Formula & Space group & Case & experiment & Functional & Remark & Result \\
\hline
Mo1 N4 Nb1 Ti2 & P$\bar{3}$m1 & neutral vacant Mo site ($\mathrm{Va_{Mo}}$), 32-atom cell, from the pure elements & - & PET-MAD-S 1.6 (machine-learned potential) & - & defect formation energy 2.62 eV \\
C1 Ge1 Si4 & Imm2 & neutral Si-on-Ge antisite defect ($\mathrm{Si_{Ge}}$), 30-atom cell, from the pure elements & - & GGA-PBE & - & defect formation energy -0.46 eV \\
CoNi & P4/mmm & (110) surface, 6.9 Å film & - & GGA-PBEsol & - & work function 4.89 eV \\
InGaPAs & P3m1 & (11-20) surface, 6.2 Å film & - & HSE06@PBE & - & calculated smallest direct gap 1.975 eV \\
3R graphite (C) & - & 2D sheet, 3 layers & C (graphene): work function 4.5 eV (monolayer, undoped) & vdW-DF-C09 & doubtful & work function 4.53 eV \\
Be2 Cd1 O4 Zn1 & Pm & - & - & GGA-PBEsol & - & mean electronic relative permittivity 4.409 \\
ScInO3 & R32 & neutral In vacancy, 40-atom cell & - & DFT-LDA & - & net spin moment of the cell 3 μB; largest spin moment on one atom 0.504 μB \\
TiTaCN & R3m & - & - & GGA-PBEsol & - & volume 10.2 Å³ per atom \\
ordered In$_{0.5}$Al$_{0.5}$N & P3m1 & (11$\bar{2}$0) surface plane, 6.7 Å film & In0.5Al0.5N (alloy, wurtzite, P63mc): optical gap 2.56 eV (film, sputtered on sapphire, degenerate n-type 10^20-10^21 cm-3, Burstein-Moss shifted) & r2SCAN meta-GGA & - & calculated smallest direct gap 1.419 eV \\
In1 Se1 & R3m & 2D sheet, 2 layers & - & PBE+D3(BJ) & - & mean distance to the nearest neighbour 2.656 Å; height between the outermost atoms 13.70 Å; mean spacing of the layers 8.324 Å \\
Ba1 S2 & C2/c & neutral Li interstitial ($\mathrm{Li_{i}}$), 24-atom cell, Ba-rich & - & GGA-PBE & doubtful & defect formation energy -0.46 eV \\
Cr1 H1 Ti1 & Amm2 & (110) surface plane, 8.7 Å film & - & GGA-PBE & doubtful & calculated band gap 0.00 eV \\
Ir1 La1 Si3 & I4mm & (100) surface plane, 6.4 Å film & - & GGA-PBEsol & - & density of states within about 0.2 eV of the Fermi level 0.405 states/eV per atom \\
TiMo7N8 & P3m1 & neutral Ti-on-Mo antisite (site 1 of 3), 32-atom cell, from the pure elements & - & r2SCAN meta-GGA & - & defect formation energy -2.52 eV \\
Sb2 Te3 & Immm & - & - & GGA-PBEsol & - & density of states within about 0.2 eV of the Fermi level 0.654 states/eV per atom \\
VS2 & P-3m1 & - & a = 3.23 Å & PBE+D3(BJ) & - & lattice constant a 3.138 Å; lattice constant c 5.607 Å; density 3.995 g/cm³; mean distance to the nearest neighbour 2.331 Å; mean spacing of the layers 5.607 Å \\
Hg3 S2 Te1 & P3m1 & - & - & SCAN & doubtful: it includes the strain energy of another functional's geometry & energy of formation -0.13 eV per atom \\
ordered Hf$_{0.5}$Ti$_{0.5}$N & P4/mmm & (110) surface plane, 8.8 Å film & - & GGA-PBE & - & work function 2.33 eV \\
ordered Ga$_{0.5}$Al$_{0.5}$Te & P3m1 & 2D sheet, 2 layers & - & PBE+D3(BJ) & - & cleavage energy 0.31 J/m² \\
In1 P1 & - & slab model of the (110) surface, about 8 Å thick & - & GGA-PBEsol & - & lattice constant a 3.854 Å; lattice constant b 5.451 Å; mean distance to the nearest neighbour 2.613 Å; height between the outermost atoms 5.895 Å \\
Al1 Ge1 La1 & - & slab model of the (110) surface, about 8 Å thick, with Sn for the outermost Al & - & DFT-LDA & - & work function 3.84 eV \\
Ga3 In3 S2 Se4 & - & Cl incorporated on the S sublattice ($\mathrm{Cl_{S}}$) (next to 2 Ga and 1 In) in a sheet, 16.7% Cl & - & GGA-PBEsol & - & work function 4.13 eV \\
Ta1 Te4 & P4/mcc & - & - & GGA-PBE & - & energy of formation -0.25 eV per atom \\
zinc-blende GaP & - & (110) surface plane, 11.7 Å film & electron affinity 3.45 eV (single crystal, (110) face, cleaved surface, approximate preliminary value, photoemission) & WC & - & electron affinity 4.29 eV \\
B27 TiSi & - & (100) surface plane, 16.3 Å film & - & DFT-LDA & - & work function 3.22 eV \\
4H-SiC & - & P incorporated on the C sublattice ($\mathrm{P_{C}}$) (site 1 of 2), 1 in 16 & - & GGA-PBEsol & - & lattice constant a 3.116 Å; lattice constant c 10.21 Å; mean distance from the doped site to its 4 nearest neighbours 2.166 Å; change in volume per atom 3.698 % \\
Al2 Nb1 O8 Ta1 & Cm & - & - & DFT-LDA & - & hole mass (harmonic mean over directions) 2.658 m_e \\
Mo1 S6 W2 & Cm & 2D sheet, 2 layers & - & PBE+D3(BJ) & - & cleavage energy 0.57 J/m² \\
Si6ON7 & Pm & far pair & - & GGA-PBEsol & - & interaction energy of the pair (negative for attraction) -1.260 eV \\
CuPt-ordered GaP$_{0.5}$As$_{0.5}$ & R3m & neutral vacant Ga site ($\mathrm{Va_{Ga}}$) (next to 3 As and 1 P), 28-atom cell & - & GGA-PBE & doubtful: the moment doesn't fit the electron count, so bands are partly filled on this k-mesh & net spin moment of the cell 0.674 μB; largest spin moment on one atom 0.119 μB \\
Na1 S2 Yb1 & R$\bar{3}$m & (11$\bar{2}$0) surface plane, 7.8 Å film & - & LAK & doubtful: it includes the strain energy of another functional's geometry & surface energy 0.92 J/m² \\
Mo1 S2 Te2 W1 & P$\bar{6}$m2 & P incorporated on the S sublattice ($\mathrm{P_{S}}$), under -1.6% of biaxial strain in the (0001) plane (on the ordered crystal's own axes), 1 in 8 & - & r2SCAN+rVV10 & doubtful & net spin moment of the cell 0.092 μB; largest spin moment on one atom 0.011 μB \\